formula	space group	case	theory	remark	volume [Å³/atom]	experiment
tetragonal Pb3CGe2	I-4m2, no. 119	-	DFT-LDA	-	26.0	-
cubic Bi3Sn4In4Sb	P-43m, no. 215	-	r2SCAN+rVV10+SOC	-	32.9	-
hexagonal NbSe	P63/mmc, no. 194	-	DFT-LDA	-	17.0	-
tetragonal Pt2Si	-	+2% uniaxial strain along [001]	DFT (PBEsol)	-	15.4	unstrained Pt2Si (I4/mmm): volume = 15.49 Å³/atom (diffraction)
Zr2WAu	Fm-3m	-	EAM (force field)	-	20.6	-
triclinic GaPSe3Te	P1, no. 1	-	DFT (r2SCAN)	-	28.8	-
rhombohedral Au3KRb2As2	R-3m, no. 166	at 2 GPa	DFT (PBEsol)	-	26.7	-
tetragonal SnAl2Se	I-42d, no. 122	-	DFT (r2SCAN)	-	26.9	-
SrAlPdGe2	I-4m2	-	PET-MAD-S 1.6 (machine-learned potential)	-	19.9	-
rhombohedral ordered Hg0.2Zn0.8Te	R3m, no. 160	at 1 GPa	PET-OMat-S (machine-learned potential)	-	30.2	-
orthorhombic AgPt2Pd2Eu	Imm2, no. 44	-	hybrid DFT (HSE06)	-	18.3	-
orthorhombic Cu2SrBaSb2	Imm2, no. 44	-	DFT (r2SCAN)	-	27.7	-
CdZnGaAl2	I4mm	-	DFT (PBEsol)	-	18.2	-
rhombohedral Sn2RbCsO3	R-3m, no. 166	-2.4% biaxial strain in the (10-10) plane	DFT (r2SCAN)	-	24.1	-
tetragonal Ag2MgSiSe4	I-4, no. 82	-	DFT (PBEsol)	-	24.5	-
rhombohedral GeTe	-	-	SCAN	-	26.6	GeTe (Fm-3m): volume = 26.81 Å³/atom (diffraction)
Ni2CuAl	Pmmm	-	r2SCAN+rVV10	-	11.2	-
CuPt-type In0.5Ga0.5P	-	-	OFR2	-	22.7	-
trigonal ordered Ge0.75Si0.25	P3m1, no. 156	-1% biaxial strain in the (0001) plane	DFT (PBEsol)	-	21.6	-
hexagonal CrHf2N	P63/mmc, no. 194	-	hybrid DFT (HSE06)	not the ground state; doubtful	16.4	-
Heusler InPd2Mg	-	-	HISS	-	16.6	-
rhombohedral Mo2Ta5	R-3m, no. 166	-	PET-OMAD-S (machine-learned potential)	-	16.9	-
rhombohedral AlTi2N	R-3m, no. 166	-	r2SCAN+rVV10	-	13.1	-
wurtzite GaP	-	-	GFN1-xTB (tight binding)	-	22.5	GaP (F-43m): volume = 20.24 Å³/atom (diffraction)